{"formula": "SnSi2", "sg": "P-3m1, No. 164", "xc": "LDA", "average volume per atom [Å^3/atom]": 23}
{"formula": "NiTeO3F", "sg": "P2_1/c, No. 14", "xc": "PBE+U", "maximum spin magnetic moment on a single atom [μB]": 1.780}
{"formula": "NbScSr2O6", "sg": "Amm2, No. 38", "xc": "MACE-MPA-0 (machine-learned potential)", "frequency of the lowest Γ-point optical mode (negative values denote imaginary frequencies) [1/cm]": 53.13}
{"formula": "GaInS2", "sg": "P6_3mc, No. 186", "xc": "GW (G₀W₀@PBE)", "computed smallest valence-to-conduction band gap at the same k-point [eV]": 1.868}
{"formula": "TaVSe5", "sg": "Pm", "xc": "PBE", "remark": "doubtful", "electron band mass [m_0]": 2.79}
{"formula": "Al2NP", "sg": "P3m1, No. 156", "case": "(0001) plane strained biaxially by -3%", "xc": "PBE", "out-of-plane strain ε_⊥ for the (0001) orientation [%]": 1.646}
{"formula": "BaTiO3", "sg": "Amm2", "case": "+1.5% uniaxial strain along [001]", "xc": "PBE", "computed band gap E_g [eV]": 2.3, "expt.": "unstrained BaTiO3 (tetragonal, P4mm): band gap 3.3 eV"}
{"formula": "manganese(II) selenide", "sg": "I-4m2, No. 119", "xc": "HSE06", "computed band gap E_g [eV]": 2.7, "expt.": "MnSe (NaCl type, Fm-3m): band gap 2.5 eV"}
{"formula": "InBiSeTe2", "case": "nanosheet", "xc": "PBE", "remark": "doubtful", "electron affinity χ [eV]": 4.8}
{"formula": "strontium magnesium tungstate", "sg": "P4/mcc, No. 124", "xc": "revPBE", "remark": "doubtful", "hole effective mass m_h* harmonically averaged over directions [m_0]": 1.441}
{"formula": "Lu3InO6", "sg": "Pm, No. 6", "xc": "SevenNet-0 (machine-learned potential)", "frequency of the lowest Γ-point optical mode (negative values denote imaginary frequencies) [1/cm]": 68.77}
{"formula": "antiperovskite GaCr3N", "xc": "r2SCAN", "density of electronic states g(E) within roughly 0.2 eV on either side of the Fermi level [states/eV per atom]": 0.889}
{"formula": "TiYO3", "sg": "P3m1", "xc": "PBE", "density of electronic states g(E) within roughly 0.2 eV on either side of the Fermi level [states/eV per atom]": 0.393, "spin polarization near E_F [%]": 89.45, "maximum spin magnetic moment on a single atom [μB]": 0.883, "expt.": "TiYO3 (Pnma): ordered moment 0.753 μB (for Ti, 2 K, neutron powder diffraction)"}
{"formula": "TaVO5", "sg": "P21/m", "case": "+4.5% shear strain between [100] and [010]", "xc": "AM05", "remark": "doubtful", "electron band mass [m_0]": 3.64}
{"formula": "Mg2PbSeTe2", "sg": "Imm2, No. 44", "case": "under uniaxial strain of -1% in the [010] direction", "xc": "BLYP+D3", "average volume per atom [Å^3/atom]": 35}
{"formula": "osmium diantimonide", "sg": "Pnnm, No. 58", "case": "under uniaxial strain of -2% in the [100] direction", "xc": "HSE06@PBE", "computed band gap E_g [eV]": 0.8, "expt.": "unstrained OsSb2 (Pnnm): band gap 0.2 eV"}
{"formula": "ZrVSe2Te2", "case": "sheet, +2.4% biaxial strain in its plane", "xc": "PET-OMat-S (machine-learned potential)", "strain energy per atom [meV atom⁻¹]": 7.916, "mean in-plane stress (σ_xx + σ_yy)/2 (negative in compression) [N/m]": 1.288}
{"formula": "Zr3HfO8", "sg": "P-4m2, No. 115", "case": "+5.4% [110]/[001] shear strain", "xc": "PBEsol", "electron band mass [m_0]": 0.83}
{"formula": "NbTa2HfN4", "sg": "P3m1, No. 156", "xc": "PBE", "density of electronic states g(E) within roughly 0.2 eV on either side of the Fermi level [states/eV per atom]": 0.420}
{"formula": "thortveitite-type indium disilicate", "case": "P = 6 GPa", "xc": "PBEsol", "remark": "without LO-TO splitting", "maximum zone-center phonon frequency (no LO-TO splitting) [1/cm]": 1161, "expt.": "In2Si2O7 (C2/m) at ambient pressure: highest zone-centre phonon 1175 cm⁻¹ (infrared spectroscopy)"}
{"formula": "AlTaN2", "sg": "P-6, No. 174", "xc": "TPSS", "computed band gap E_g [eV]": 0.0}
{"formula": "MoRu", "sg": "R-3m", "xc": "PET-MAD-S 1.6 (machine-learned potential)", "formation energy per atom [eV atom⁻¹]": 0.2}
{"formula": "titanium monosilicide", "sg": "Fm-3m, No. 225", "xc": "PBEsol", "average volume per atom [Å^3/atom]": 16}
{"formula": "WMg", "sg": "Cmmm, No. 65", "case": "(010) plane strained biaxially by -2%", "xc": "PET-OMat-S (machine-learned potential)", "frequency of the lowest Γ-point optical mode (negative values denote imaginary frequencies) [1/cm]": 102.2}
{"formula": "Li2O", "sg": "Pn-3m", "xc": "LDA", "computed band gap E_g [eV]": 2.8, "expt.": "Li2O (Fm-3m): band gap 8.0 eV"}
{"formula": "Hf4SO7", "sg": "P1, No. 1", "case": "under uniaxial strain of +2% in the [010] direction", "xc": "HSE06@PBE", "computed band gap E_g [eV]": 4.7}
{"formula": "SrSiP2", "sg": "P3m1, No. 156", "xc": "rVV10", "frequency of the lowest Γ-point optical mode (negative values denote imaginary frequencies) [1/cm]": -29.64}
{"formula": "AlGa2InS6", "sg": "Cm, No. 8", "xc": "PBE+D3", "average volume per atom [Å^3/atom]": 20}
{"formula": "Ru2NbTi", "sg": "Pmma, No. 51", "case": "(001) plane strained biaxially by +1%", "xc": "PBE", "average volume per atom [Å^3/atom]": 15}
{"formula": "SnAg2Cu", "sg": "Fm-3m, No. 225", "xc": "PBE", "remark": "without LO-TO splitting", "maximum zone-center phonon frequency (no LO-TO splitting) [1/cm]": 134}
{"formula": "GaY3P4", "sg": "Pm-3m, No. 221", "xc": "r2SCAN", "remark": "doubtful", "density of electronic states g(E) within roughly 0.2 eV on either side of the Fermi level [states/eV per atom]": 0.226}
{"formula": "chalcopyrite zinc tin arsenide", "xc": "PET-OMAD-S (machine-learned potential)", "shear modulus (VRH average) [GPa]": 29.08, "Young's modulus (Voigt–Reuss–Hill average) [GPa]": 74.78, "second-order elastic constant C11 [GPa]": 82.15, "second-order elastic constant C12 [GPa]": 45.30, "second-order elastic constant C13 [GPa]": 45.85, "second-order elastic constant C33 [GPa]": 85.36, "expt.": "Young's modulus 97.7 GPa"}